1. CaAs2O6 (P-31m): a hybrid's calculation of manganese's light (HSE06 ΔSCF on r2SCAN+U's structure, scaled to measurement) energy of Mn²⁺'s emission 2.46 eV
2. InMgPSe (Pmn21): r2SCAN+rVV10 computed band gap 1.76 eV
3. Be2ZnMgTe4 (I-4): r2SCAN+rVV10 formation energy -0.59 eV per atom
4. PuCaO4 (R-3m): PBEsol bulk modulus 146 GPa
5. Tl2SiO5 (Pnnm), (100) surface plane: r2SCAN surface energy 0.63 J/m²
6. K3InAs2 (Ibam): r2SCAN+rVV10 bulk modulus 19 GPa
7. 2H-WSe2: r2SCAN+rVV10 shear modulus 38 GPa, Young's modulus 92 GPa; vs observed: WSe2 (P63/mmc): Young's modulus = 258.6 GPa (monolayer)
8. Y2Te2Se (R-3m): HSE06 computed least direct gap 1.85 eV, computed band gap with spin-orbit coupling 0.95 eV
9. ZnPt8 (R-3), (0001) surface plane: r2SCAN surface energy 1.52 J/m²
10. WNb2TiO10 (P21/m): HSE06 computed least direct gap 4.10 eV
11. V2TiN3 (Immm): r2SCAN magnetic moment 0.00 μB per atom
12. PtNiSi2 (Pmn21): r2SCAN bulk modulus 183 GPa
13. Lu2Mn3O6 (P-1), ion: Cu, by: interstitial, directions: 1: a search for hops corrected in HSE06 (with a learned potential, which alone relaxed some or all structures) migration barrier for interstitial Cu along the easiest path, by HSE06 1.17 eV
14. SrRb2F4 (Pbam), (110) surface plane: r2SCAN+rVV10 surface energy 0.39 J/m²
15. Ba3Hf2O7 (I4/mmm): HSE06 formation energy -3.33 eV per atom
16. FeLa2LiO6 (R-3), element: O: r2SCAN+U energy of a vacancy of O in a face 0.87 eV
17. Al6RbSi2F27 (P63/mmc): r2SCAN formation energy -3.68 eV per atom
18. Rb2CuAsSe4 (I-4): HSE06 volume 30.4 Å³ per atom
19. BiSr4LiTe3 (Pbcm), gap: HSE06, wavelength: 589, thickness: 500: r2SCAN with independent particles and HSE06's gap, at long wavelengths long-wave refractive index by independent particles 2.52, long-wave birefringence by independent particles 0.020
20. Ir2Te3S (P63mc), (0001) surface plane: r2SCAN+rVV10 surface energy 0.26 J/m²
21. Sc3RhS6 (C2/c): G0W0@r2SCAN computed excess of the least direct gap over the band gap by G0W0, before the exciton 0.03 eV
22. Fe3GdBaB3F (P4/nmm): r2SCAN formation energy -0.84 eV per atom
23. CsTlSe2H2 (I4/m): G0W0 with spin-orbit coupling computed band gap 3.08 eV
24. MnP-type NiSi, (011) surface plane, spin-restricted: r2SCAN surface energy 1.73 J/m²